Computed values

Formula & Symmetry & Theory & Remark & V/N [Å³/atom] & experiment \\
\hline
CuSbPCl & #156 & SevenNet-0+D3(BJ) (machine-learned potential) & doubtful: it relaxed to a cell whose proportions differ from the given one's by over 8% & 19.5 & - \\
rock-salt NbC & Fm-3m & DFT (PBE) & - & 11.3 & volume = 11.16 Å³/atom (diffraction) \\